Simulation summary

## Ca2MoFeSi2 (P-4m2), at 3 GPa
optB88-vdW results
DOS within ~0.2 eV of E$_F$: 0.686 states/eV per atom
degree of spin polarisation around E$_F$: 26.63 %
maximum atom-resolved spin moment: 2.024 μB

## orthorhombic Al$_4$P$_3$As (Amm2), under uniaxial strain of +2.4% in the [010] direction
PET-OMAD-S+D3(BJ) (machine-learned potential) results
volume per atom: 21 Å³/atom

## Bi$_2$Sb$_2$SeTe$_5$, sheet
PBEsol results
remark: doubtful
electron affinity (EA): 4.5 eV

## monoclinic silver tellurite (Ag$_2$TeO$_3$) (C2/m), under uniaxial strain of -2% in the [100] direction
PBEsol results
lattice parameter a: 11.32 angstrom
b: 6.191 angstrom
cell length c: 7.402 angstrom
calculated density: 5.937 g/cm³
mean nearest-neighbour (NN) spacing: 2.012 angstrom
smallest first-neighbour distance of silver: 2.049 angstrom

## tetragonal nickel titanium (TiNi) (P4/nmm), (001) plane strained biaxially by +2%
LDA results
calculated band gap: 0.0 eV
experiment: unstrained TiNi (austenite, Pm-3m): band gap = 0 eV (metallic, no gap)

## calcite-type GaBO3 (R-3c)
PBEsol results
min. optical phonon freq. at Γ (imag. as negative): 214.0 cm-1

## monoclinic Pb$_6$S$_3$SeTe$_2$ (P2/m), (001) plane strained biaxially by +1.5%
PBE results
longest S bond length in the first coordination shell: 3.135 angstrom
out-of-plane strain ε$_⊥$ for the (001) orientation: -1.561 %

## tetragonal thorium oxysulfide (ThOS) (P4/nmm)
PBEsol results
compression modulus: 147 GPa
experiment: bulk modulus = 201 GPa

## orthorhombic Zr$_3$Ta$_3$Sb$_4$ (Amm2)
PET-OMat-S (machine-learned potential) results
volume per atom: 21 Å³/atom

## diamond (carbon), (111) plane strained biaxially by +0.5%
PET-OMat-S (machine-learned potential) results
remark: without LO-TO splitting
maximum zone-center phonon frequency (no LO-TO splitting): 1246 cm-1
experiment: unstrained C (diamond, Fd-3m): highest zone-centre phonon = 1332 cm⁻¹ (single crystal, Raman)

## CuAu-I-type NiMn
PBE results
total magnetic moment per atom: 2.2 μB per atom

## hexagonal Zr$_4$Mo$_5$Mn$_3$ (P6$_3$/mmc)
PBE results
total magnetic moment per atom: 0.0 μB per atom

## monoclinic GaAlN$_2$ (Cm), Cm-type order, 56% pairs of dissimilar atoms
PBE+D3 results
remark: doubtful: it includes the strain energy of another functional's geometry
formation energy from the elements: -1.0 eV atom⁻¹

## rhombohedral CrTaNb$_2$N$_4$ (R$\bar{3}$m)
PBEsol results
remark: doubtful
DOS within ~0.2 eV of E$_F$: 0.467 states/eV per atom
maximum atom-resolved spin moment: 2.178 μB

## cubic STO (Pm$\bar{3}$m), Pm-3m starting model
PBEsol results
volume per atom: 12 Å³/atom
experiment: volume = 11.91 Å³/atom (diffraction)

## spinel iron thioindate, opposite spins on successive (001) layers
LDA results
total magnetic moment per atom: 0.0 μB per atom